Calculated properties

RuSi2 (space group Immm, orthorhombic) by LDA => mean density of states in a window of roughly ±0.4 eV centred on E_F 0.218 states/eV per atom
Pt7Cu (space group Fm-3m, cubic), uniaxial strain ε = +1% along [111] by MEAM (force field) => strain energy E_s 0.927 meV/atom, uniaxial stress (+ tensile, − compressive) 2.005 GPa
Hf4NiPd7Al4 (space group P-43m) by HSE06 => mean density of states in a window of roughly ±0.4 eV centred on E_F 0.455 states/eV per atom
BeO2 (space group Pa-3) by MACE-MPA-0 (machine-learned potential) => bulk modulus B_0 189 GPa
magnesium pyrovanadate (space group P-1, triclinic) by r2SCAN => volume per atom 12.1 Å3/atom; vs measured: volume = 12.13 Å³/atom (diffraction)
Mg2Pt9Ni (space group P4/mmm, tetragonal) by TM => volume per atom 14.6 Å3/atom
WAl8 (space group I4/mmm), +1% biaxial strain in the (001) plane by r²SCAN+rVV10 => calculated band gap 0.00 eV
Nb7Co (space group Pm-3, cubic) by mBEEF => volume per atom 16.9 Å3/atom
FePtPd3Ni3 (space group Pmm2) by EAM (force field) => lowest optical phonon frequency at Γ (imaginary shown as negative) 100.1 1/cm
orthorhombic perovskite cadmium titanium oxide (space group Pnma, orthorhombic) by r2SCAN => volume per atom 11.1 Å3/atom; vs measured: CdTiO3 (Pna21): volume = 11.03 Å³/atom (diffraction)
AgAuS2 (space group C2/m, monoclinic) by HSE06+D3(BJ) (remark: doubtful) => calculated band gap 0.35 eV
Zn4SeSTe2 (space group Aem2, orthorhombic) by PBEsol => volume per atom 24.1 Å3/atom
Ti3Fe4Sn (space group P4/mmm), on the lattice of Ti3Fe4Ga by r2SCAN => optical reflectivity at a wavelength of 589 nm 55.61 %, real refractive index (589 nm) 4.880, k at 589 nm 3.066, real refractive index (193 nm) 1.341, k at 193 nm 2.541
3R-TaS2 (space group R3m), +1% uniaxial strain along [1-100], other dimensions held by vdW-DF-C09 => mean density of states in a window of roughly ±0.2 eV centred on E_F 0.798 states/eV per atom, mean magnitude of the group velocity on the Fermi surface 2.562 10⁵ m/s
Cr6Al2GaB6 (space group C2/m, monoclinic), +2% (100) biaxial strain by r2SCAN => mean density of states in a window of roughly ±0.4 eV centred on E_F 0.618 states/eV per atom, strain energy E_s 12.14 meV/atom, avg. in-plane stress (+ = tension) 10.08 GPa
Zr2TiSi2 (space group P4/mbm) by PET-OMAD-S (machine-learned potential) => Voigt–Reuss–Hill shear modulus 70.98 GPa, VRH-averaged elastic modulus E 180.0 GPa, elastic constant C11 209.4 GPa, elastic constant C12 90.44 GPa, elastic constant C13 97.57 GPa, elastic constant C33 175.2 GPa
BaCaMg4As4 (space group Cmme) by r2SCAN => volume per atom 24.6 Å3/atom
SrCu (space group R-3m, rhombohedral) by r2SCAN => volume per atom 31.2 Å3/atom
Sc3PtAu2 (space group P4/mmm, tetragonal), at the lattice parameters of Sc3PtNi2 by MACE-MPA-0 (machine-learned potential) => elastic constant C44 80.34 GPa, Voigt-Reuss-Hill Poisson ratio ν_VRH 0.394, polycrystalline longitudinal sound velocity 4.948 km s⁻¹, speed of sound (shear waves, polycrystal) 2.071 km s⁻¹, Debye temperature from elastic constants 273.2 K
Na4In4As3P (space group P1) by r2SCAN => harmonic average of the effective mass of holes over crystal directions 0.472 mₑ
NaIn3As2Se2 (space group P-4m2, tetragonal) by r2SCAN => calculated lowest direct band-gap energy E_dir 0.674 eV
PdCu2F5 (space group C2/m) by PBEsol (remark: doubtful: the average over energy may be far from the value at the Fermi level itself, and can even change the other way) => mean density of states in a window of roughly ±0.2 eV centred on E_F 0.445 states/eV per atom
zinc-blende manganese(II) telluride, (111) biaxial strain, ε_∥ = +1.5%, ε_⊥ = 0 by LDA => mean density of states in a window of roughly ±0.2 eV centred on E_F 0.822 states/eV per atom, mean magnitude of the group velocity on the Fermi surface 2.616 10⁵ m/s, spin polarisation in the vicinity of the Fermi level -45.94 %, largest local magnetic moment (spin contribution) 4.026 μ_B, MAE per atom (> 0 for easy axis) -0.030 meV/atom, magnetocrystalline anisotropy energy per unit volume (positive values favor an easy axis) -0.168 MJ/m³; vs measured: unstrained MnTe (NiAs type, P63/mmc): ordered moment = 5 μB (for Mn)
W5Al2C3 (space group R-3m, rhombohedral), -4.5% (11-20) biaxial strain by WC => mean density of states in a window of roughly ±0.2 eV centred on E_F 0.598 states/eV per atom
MgCd3O4 (space group Pmmm, orthorhombic) by r2SCAN => volume per atom 12.3 Å3/atom
CaB4O7 (space group Cmcm), +3.6% biaxial strain in the (001) plane by HSE06 => calculated band gap 8.39 eV
CoIrNi4Zn2C2 (space group I4/mmm) by PET-OMat-S (machine-learned potential) => elastic constant C44 59.23 GPa, Voigt-Reuss-Hill Poisson ratio ν_VRH 0.334, polycrystalline longitudinal sound velocity 5.692 km s⁻¹, speed of sound (shear waves, polycrystal) 2.840 km s⁻¹, Debye temperature from elastic constants 424.9 K
CdI3 (space group C2, monoclinic), (100) biaxial strain, ε_∥ = +2.4%, ε_⊥ = 0 by PBEsol => photon energy at which the absorption coefficient reaches 10 μm⁻¹ 2.193 eV, optical reflectivity at a wavelength of 589 nm 28.95 %, real refractive index (589 nm) 3.313, k at 589 nm 0.224, real refractive index (193 nm) 2.151, k at 193 nm 1.174
RuFe2ZnC (space group P4/mmm, tetragonal), uniaxial strain ε = +3.6% along [001] by mBEEF => mean density of states in a window of roughly ±0.2 eV centred on E_F 0.592 states/eV per atom, spin polarisation in the vicinity of the Fermi level -61.58 %, largest local magnetic moment (spin contribution) 2.320 μ_B, strain energy E_s 16.53 meV/atom, uniaxial stress (+ tensile, − compressive) 14.35 GPa
h-boron nitride, uniaxial ε_[1-100] = +1.5%, ε_⊥ = 0 by rev-vdW-DF2 => strain energy E_s 5.279 meV/atom, uniaxial stress (+ tensile, − compressive) 12.78 GPa
D022 Mn3Ga (space group I4/mmm), at 4 GPa by r2SCAN => total magnetic moment per atom 1.50 μB per atom; vs measured: Mn3Ga (D0_22, I4/mmm) at ambient pressure: saturation moment per atom = 0.1 μB
Ca3GeO5 (space group P-43m, cubic), -1% (001) biaxial strain by SevenNet-l3i5+D3(BJ) (machine-learned potential) => volume per atom 14.3 Å3/atom